First-principles data

Within r2SCAN+rVV10, La2Sb (I4/mmm) (remark: the magnetic order is undecided) is found to have a largest atomic moment of 0.20 μB, a magnetisation of 0.10 T, a size of the spin polarisation at Fermi level of 12 % and a lead of parallel spins over the best other order of 3 meV per magnetic atom.
Within HSE06+D3, ZnTe (zinc telluride) is found to have a formation energy of -0.53 eV/atom. Experiment gives it a formation enthalpy of -120 kJ/mol (298 K, thermochemical tables).